Simulation summary

Compound	Symmetry	expt.	Theory	Calculated band-gap energy [eV]
barium tellurite	R3m, No. 160	BaTeO3 (P21/m): optical gap = 3.8 eV (from a Tauc plot for direct transitions, at an unstated temperature, by diffuse reflectance, on a powder)	r2SCAN	2.01